DFT results

compound  symmetry  system  method  remark  result  lab value
monoclinic Se<sub>2</sub>S  C2, monoclinic  -  PBE+D3(BJ)  -  average electron effective mass 0.21 mₑ  -
ZnSiN2  P3m1  (11-20) surface, 7.7 Å film  DFT-PBE  -  ⟨d<sub>NN</sub>⟩ 1.779 Å; geometric slab thickness excluding atomic radii 6.749 Å; minimum nearest-neighbour distance 1.647 Å  -
orthorhombic ReMoS<sub>2</sub>Te<sub>2</sub>  Imm2, orthorhombic  Sb<sub>S</sub> (next to 2 Mo and 1 Re), x_Sb = 6.25%  DFT-PBEsol  -  mean density of states in a window of roughly ±0.4 eV centred on E<sub>F</sub> 0.417 states/eV per atom  -
monoclinic calcium antimonide (CaSb<sub>2</sub>)  P2<sub>1</sub>/m, monoclinic  (010) slab, film thickness 4.3 Å  WC  doubtful  work function Φ 3.84 eV  -
orthorhombic barium hafnium titanium oxide (Ba<sub>3</sub>HfTi<sub>2</sub>O<sub>9</sub>)  Cmm2, orthorhombic  -  DFT-PBEsol  -  unit-cell parameter a 5.674 Å; cell parameter along the b axis 17.02 Å; c 4.125 Å  -
Ta2NbN3  -  (10-10) film, about 14 Å thick (on the ordered crystal's own axes), with C for the outermost N  DFT-PBEsol  -  ⟨d<sub>NN</sub>⟩ 2.056 Å; separation of the outermost nuclei along the surface normal 12.55 Å; nearest-neighbour separation between a substitutional atom and the host film 2.006 Å  -
tetragonal Fe<sub>3</sub>Co<sub>2</sub>Ni intermetallic  P4/mmm, tetragonal  Pt<sub>Fe</sub> (next to 4 Co, 6 Fe and 4 Ni), x_Pt = 8.33%  AM05  -  mean density of states in a window of roughly ±0.4 eV centred on E<sub>F</sub> 0.952 states/eV per atom; electron spin polarization in an energy window around E<sub>F</sub> -64.80 %; total spin moment per cell 46.99 Bohr magnetons; largest atomic spin magnetic moment 2.811 Bohr magnetons  -
nickel silicide (NiSi)  -  (001)-oriented film, approximately 8 Å thick, with Al on the outermost Si sites  rev-vdW-DF2  -  mean density of states in a window of roughly ±0.2 eV centred on E<sub>F</sub> 0.414 states/eV per atom  -
orthorhombic barium calcium arsenide (BaCa<sub>2</sub>As<sub>2</sub>)  Cmc2<sub>1</sub>, orthorhombic  -  HSE06@PBE  -  computed direct band gap 1.588 eV  -
trigonal Ga<sub>2</sub>In<sub>2</sub>S<sub>3</sub>Se  P3m1, trigonal  Br<sub>S</sub> (site 3 of 3), 1 out of 12  DFT (LDA)  doubtful: it includes the strain energy of another functional's geometry  ΔE<sub>sub</sub> 0.62 eV  -
rhodochrosite (manganese(II) carbonate)  R-3c  neutral F_i, simulation box of 40 atoms  B3LYP  doubtful  computed largest E<sub>g</sub> near the Fermi energy 2.945 eV  -
orthorhombic TiHfGe<sub>2</sub>Si<sub>2</sub>(110) surface  F222, orthorhombic  film thickness 6.4 Å  r2SCAN+rVV10  -  work function Φ 4.75 eV  -
marcasite FeTe<sub>2</sub>(001) surface  -  film thickness 7.7 Å  hybrid DFT (HSE06)  -  magnetic moment 0.33 μB/atom  -
hexagonal aluminum boride (AlB<sub>2</sub>)  P6/mmm, hexagonal  (11-20) slab, film thickness 10.5 Å  DFT (r2SCAN)  -  work function Φ 4.77 eV  -
tetragonal zinc chloride (ZnCl<sub>2</sub>)  I-42d, tetragonal  (110) slab, film thickness 6.2 Å  DFT-PBE  -  surface energy σ 0.21 J/m^2  -
hexagonal Mn<sub>3</sub>Pt intermetallic  P6<sub>3</sub>/mmc, hexagonal  -  PET-OMat-S (machine-learned potential)  -  cell volume per atom 12.1 Å^3/atom  Mn3Pt (Pm-3m): volume = 14.08 Å³/atom (diffraction)
NbMoS4  P-3m1  neutral Mo vacancy, 36-atom cell  PBE+D3(BJ)  -  mean outward NN displacement Δr around the defect 0.014 Å; max. displacement of host atoms 0.318 Å  -
orthorhombic vanadium rhodium cobalt germanide (V<sub>2</sub>RhCoGe<sub>2</sub>)  Pmn2<sub>1</sub>, orthorhombic  (100) slab, film thickness 3.7 Å  DFT-PBEsol  -  surface energy σ 2.09 J/m^2  -
hexagonal Co<sub>6</sub>ZrSi<sub>5</sub>Ge  P6mm, hexagonal  -  DFT (LDA)  -  formation energy referenced to the P6/mmm phases of ZrCo<sub>6</sub>Ge<sub>6</sub> and ZrCo<sub>6</sub>Si<sub>6</sub> -8.599 meV/atom  -
rock-salt TiC  Fm-3m, cubic  P<sub>C</sub>, 1 out of 16  DFT-PBEsol  -  mean density of states in a window of roughly ±0.4 eV centred on E<sub>F</sub> 0.188 states/eV per atom  -
monoclinic Al<sub>4</sub>GaP<sub>4</sub>As  Cm, monoclinic  -  PBEsol+D3(BJ)  -  computed largest E<sub>g</sub> near the Fermi energy 1.363 eV; computed electronic gap between occupied and empty levels 1.363 eV  -
trigonal MgSiN<sub>2</sub>(11-20) surface  P3m1, trigonal  film thickness 4.7 Å  SevenNet-0+D3(BJ) (machine-learned potential)  -  surface energy σ 1.60 J/m^2  -
rhombohedral indium aluminum selenide (InAlSe<sub>3</sub>)  R32, rhombohedral  -  PET-MAD-S 1.6 (machine-learned potential)  -  cell volume per atom 23.1 Å^3/atom  -
monoclinic barium strontium oxide (BaSrO<sub>2</sub>)  C2/m, monoclinic  (11-20) biaxial strain ε = -3.6% (a {110} plane of the underlying cubic structure)  DFT-PBEsol  -  computed largest E<sub>g</sub> near the Fermi energy 2.192 eV; computed electronic gap between occupied and empty levels 2.192 eV  -
cubic LaOF(110) surface  F-43m, cubic  film thickness 4.1 Å  DFT-PBE  -  ionisation energy 5.32 eV  -
monoclinic molybdenum selenide (MoSe<sub>2</sub>)  P2<sub>1</sub>/m, monoclinic  two-dimensional (2D) nanosheet, 3-layer slab  PBE+D3(BJ)  -  cleavage energy 0.54 J/m^2  -
γ′-GaNi<sub>3</sub>(111) surface  -  film thickness 8.1 Å  PBE+D2  doubtful: it includes the strain energy of another functional's geometry  surface energy σ 2.41 J/m^2  -
trigonal indium aluminum phosphide (InAlP<sub>2</sub>)  P3m1, trigonal  neutral Vac<sub>Al</sub> (site 1 of 2), supercell size: 32 atoms  HSE06+D3(BJ)-ATM  doubtful: the moment doesn't fit the electron count, so bands are partly filled on this k-mesh  computed largest E<sub>g</sub> near the Fermi energy 0.812 eV; computed electronic gap between occupied and empty levels 0.000 eV; total spin moment per cell 2 Bohr magnetons; largest atomic spin magnetic moment 0.264 Bohr magnetons  Al0.5In0.5P (alloy, F-43m): smallest direct gap = 2.61 eV (film, 6e+17 carriers per cm³, p-type cladding layer in laser structure, photoreflectance)
triclinic tantalum molybdenum selenide (Ta<sub>3</sub>MoSe<sub>8</sub>)  P1, triclinic  neutral Vac<sub>Se</sub> (site 4 of 8), supercell size: 24 atoms  PBE+D3(BJ)  doubtful  mean density of states in a window of roughly ±0.4 eV centred on E<sub>F</sub> 0.420 states/eV per atom  -
rhombohedral hafnium zirconium carbide (HfZrC<sub>2</sub>)  R-3m, rhombohedral  neutral Vac<sub>Hf</sub>, supercell size: 28 atoms  optB86b-vdW  -  mean density of states in a window of roughly ±0.4 eV centred on E<sub>F</sub> 0.301 states/eV per atom  -
monoclinic Ni<sub>2</sub>Cu<sub>5</sub> intermetallic  C2/m, monoclinic  -  PET-OMat-S (machine-learned potential)  -  lowest ω<sub>opt</sub>(Γ) (< 0 if imaginary) 114.2 1/cm  -
tetragonal Ga<sub>3</sub>As<sub>2</sub>Bi(100) surface  I-4m2, tetragonal  film thickness 8.5 Å  DFT (r2SCAN)  doubtful: it includes the strain energy of another functional's geometry  surface energy σ 0.54 J/m^2  -